Calculations on AlGaO3 [Pnma] with MACE-MPA-0 (machine-learned potential) yield a volume of 9.5 Å³ per atom.

Calculations on KCo2Hg9 [P6/mmm] (+1% uniaxial strain along [1-100]) with PET-OMat-S (machine-learned potential) yield a volume of 25.1 Å³ per atom.

With DFT-PBEsol, we obtain for RhCo [Imma] a density of 11.08 g/cm³, a mean distance to the nearest neighbour of 2.560 Å, a lattice constant a of 5.165 Å, a lattice constant b of 7.335 Å and a lattice constant c of 5.119 Å.

Calculations on BaMnSb2 [I4/mmm] (at 8 GPa) with DFT (r2SCAN) yield a change in volume of -13.79 %.

Calculations on K2TlIn [F-43m] (-2.4% uniaxial strain along [110], other dimensions held) with PET-MAD-S 1.6 (machine-learned potential) yield an energy relative to the unstrained cell of 1.830 meV/atom and a uniaxial stress, positive in tension of -0.795 GPa.

With DFT-PBEsol, we obtain for In2GaP3 [P3m1] a shear modulus (Hill average) of 36.57 GPa, a Young's modulus (Hill average) of 93.62 GPa, an elastic constant C11 of 124.3 GPa, an elastic constant C12 of 45.14 GPa and an elastic constant C13 of 39.72 GPa.

With MACE-MPA-0 (machine-learned potential), we obtain for Ag2BiGaO4 [P-3m1] a formation energy of -1.01 eV per atom.

With DFT (LDA), we obtain for Zn3P2 [Pn-3m] (at 12 GPa) a density of states within about 0.2 eV of the Fermi level of 0.129 states/eV per atom.

With PBE+U, we obtain for Gd3Co6Ge2 [Im-3m] a largest spin moment on one atom of 7.010 μB.

Calculations on CsKHCl [P4mm] with DFT (r2SCAN) yield a hole mass (harmonic mean over directions) of 1.142 m_e.

With vdW-DF-C09, we obtain for Fe4N [Pm-3m] a net magnetic moment of 1.72 μB per atom. Measurements on it find a saturation moment per atom of 1.78 μB (0 K, absolute saturation).

Calculations on Ge2Si [Pmn21] with SevenNet-l3i5 (machine-learned potential) yield an elastic Debye temperature of 339.1 K.

Calculations on Pb2TiSnO6 [Pmm2] (+1.5% biaxial strain in the (001) plane) with DFT-PBEsol yield a lattice constant a of 4.058 Å, a lattice constant b of 8.054 Å, a lattice constant c of 4.079 Å, a density of 8.432 g/cm³, a mean distance to the nearest neighbour of 2.055 Å and a shortest distance from Ti to its first shell of neighbours of 1.775 Å.

Calculations on In4NAs3 [Pmm2] (+1% biaxial strain in the (010) plane) with DFT (LDA) yield a longest distance from As to its first shell of neighbours of 2.656 Å and a strain normal to the (010) plane of -0.694 %.

Calculations on ordered Si0.5Ge0.5 [P6_3/mmc] with DFT-PBE (remark: doubtful: it includes the strain energy of another functional's geometry) yield an energy relative to the Cm structure of 314.9 meV/atom.

Calculations on 2H-SnS2 [P-3m1] (-1% biaxial strain in the (0001) plane) with DFT (LDA) (remark: without LO-TO splitting) yield a highest zone-center phonon frequency of 345 cm⁻¹. When unstrained SnS2 (P-3m1) is measured, the highest zone-centre phonon is 339 cm⁻¹ (single crystal, room-temperature far-infrared reflectivity).

With PET-OMat-S (machine-learned potential), we obtain for Ni3Cu3Al2 [R-3m] a lowest optical phonon at the zone centre (negative if imaginary) of 98.24 cm⁻¹.

With mBJ, we obtain for HfSnGe2O8 [Cmm2] (-1.2% biaxial strain in the (010) plane) a mean electron effective mass of 0.37 electron masses.

With DFT-PBE, we obtain for spinel CdAl2O4 [Fd-3m] a volume of 10.9 Å³ per atom.

With DFT-PBEsol, we obtain for ordered In0.5Al0.5SbN2 [P-4m2] a density of states within about 0.2 eV of the Fermi level of 0.351 states/eV per atom.

Calculations on YLaAl2O6 [P-3m1] with DFT-PBE yield a volume of 12.9 Å³ per atom.

With DFT-PBEsol, we obtain for LiC [Immm] (+1% biaxial strain in the (010) plane) a hole mass (harmonic mean over directions) of 1.781 m_e, an energy relative to the unstrained cell of 0.479 meV/atom and a mean in-plane stress, positive in tension of 0.936 GPa.

Calculations on Ga7P4Sb3 [Cm] (Cm order with 57% unlike pairs) with DFT-PBE yield an energy relative to the Cm order with 52% unlike pairs of -6.985 meV/atom.

With PBE+D3(BJ), we obtain for ordered In0.5Ga0.5Se0.75Te0.25 [Cm] a mean electron effective mass of 0.07 electron masses.